Calculated properties

ZnCdAl2I8 (P1) by HSE06+D3(BJ) → enthalpy of formation -0.94 eV atom⁻¹
TiNb2B4 (Immm, orthorhombic) by HSE06 hybrid DFT → enthalpy of formation -1.01 eV atom⁻¹
Mn2P (P4/nmm) by HSE06 hybrid DFT (remark: not the ground state; doubtful) → enthalpy of formation -0.32 eV atom⁻¹
TaPd3 (P6_3/mmc, hexagonal) by SevenNet-0 (machine-learned potential) → enthalpy of formation -0.49 eV atom⁻¹ [expt.: TaPd3 (I4/mmm): formation enthalpy -0.3742 eV/atom (direct synthesis calorimetry at 1473 K)]
La2Ni8PtSi (Immm) by r2SCAN meta-GGA → enthalpy of formation -0.46 eV atom⁻¹
AlZr (P4/nmm, tetragonal) by RPA@r²SCAN → enthalpy of formation -0.24 eV atom⁻¹ [expt.: AlZr (Cmcm): formation enthalpy -106 kJ/mol (Knudsen effusion)]
HfPtCu4 (F-43m, cubic) by SOGGA11 → enthalpy of formation -0.36 eV atom⁻¹
CsZnAs (C2/m, monoclinic) by DFT-LDA (remark: doubtful: it includes the strain energy of another functional's geometry) → enthalpy of formation -0.40 eV atom⁻¹
LiZrNO (P-6m2) by DFT-LDA → enthalpy of formation -2.35 eV atom⁻¹
ZrPd2Ga (Fm-3m, cubic) by WC (remark: doubtful: it includes the strain energy of another functional's geometry) → enthalpy of formation -0.75 eV atom⁻¹
ScNbCr4 (F-43m, cubic) by MS-B86bl → enthalpy of formation 0.15 eV atom⁻¹
LaZrBiO6 (P312, trigonal) by DFT-LDA → enthalpy of formation -2.76 eV atom⁻¹
Mg3CdTe4 (P-43m, cubic) by PET-MAD-S 1.6 (machine-learned potential) → enthalpy of formation -0.96 eV atom⁻¹
CdPbO3 (R-3, rhombohedral) by SevenNet-0 (machine-learned potential) → enthalpy of formation -0.99 eV atom⁻¹
Mg2Y2Cu2As3P (Cm) by HSE06 hybrid DFT → enthalpy of formation -1.02 eV atom⁻¹
Cd2Zn2S3Se (R3m, rhombohedral) by r2SCAN meta-GGA → enthalpy of formation -0.85 eV atom⁻¹